At the PBEsol+D3(BJ) level, Al2SeS (R3m) shows a volume per atom of 22.3 Å³ per atom.
According to PET-OMat-S (machine-learned potential), As1 P1 Ru4 (P4mm) (remark: without LO-TO splitting) has a highest-frequency Γ mode without LO–TO splitting of 444 1/cm.
At the PET-MAD-S 1.6 (machine-learned potential) level, CuSbS2 (copper antimony disulfide) (C2/m) shows an E_form of -0.17 eV atom⁻¹. When CuSbS2 (Pnma) is measured, the formation enthalpy is -127 kJ/mol (at 298 K, by electromotive force measurements).
According to DFT-PBEsol, Li1 S1 Se1 V1 (Cm) has an a-axis length of 5.931 Å, a length of lattice vector b of 3.404 Å, a length of lattice vector c of 6.282 Å, a crystal density of 4.423 g cm⁻³, a mean NN distance of 2.454 Å and a β angle of the conventional unit cell of 90.12 °.
According to PBE+D3(BJ), Se3 Sn1 Te1 Ti1 (P3m1) (constrained to the HfSnSe3Te lattice) has a computed electronic band gap of 0.00 eV.
At the rSCAN level, zinc-blende silicon carbide (+2% biaxial strain parallel to (111), zero out-of-plane strain) shows an E(ε) − E(0) of 14.61 meV per atom and an average in-plane stress (tensile positive) of 11.57 GPa.
According to PBE+U, Ba1 Fe2 O8 Si2 (P-3c1) has an a-axis length of 5.451 Å and a length of lattice vector c of 16.23 Å.
According to DFT-PBEsol, HfNiSi2 (Pmm2) (at 20 GPa) has a volume per atom of 12.9 Å³ per atom.
At the PBE+D3(BJ) level, Mo1 Re1 Se4 (P-6m2) (at p = 6 GPa) shows an electronic DOS in a window of about ±0.2 eV centered on the Fermi energy of 0.468 states/eV per atom.
At the DFT-PBEsol level, Cu1 Pb2 S6 W1 (I4/m) shows an E_form of -0.32 eV atom⁻¹.
According to PET-MAD-S 1.6 (machine-learned potential), wurtzite SiGe (P63mc) (+1% uniaxial strain along [1-100]) has a softest optical mode frequency at q = 0 (negative if unstable) of 80.67 1/cm.
At the DFT-r2SCAN level, Nb2 Ni8 Ta1 Ti1 (R3m) shows a volume per atom of 12.6 Å³ per atom.
At the PW91 level, BaPbO3 (barium metaplumbate) (Imma) (initially C2/m) (remark: doubtful: it includes the strain energy of another functional's geometry) shows an E_form of -1.72 eV atom⁻¹.
At the rev-vdW-DF2 level, WMo3O12 (Pm) (+0.75% shear strain between [100] and [001]) shows an E(ε) − E(0) of 0.090 meV per atom and a shearing stress of 0.286 GPa.
At the DFT-PBEsol level, Ge2 Pb1 Si1 (P3m1) (-1.5% strain applied along the [11-20] axis) shows a ⟨ε⊥⟩ of 0.353 %.
According to DFT-r2SCAN, Cr1 Na3 O8 P2 (C2/c) has a largest on-site spin moment of 2.870 μ_B.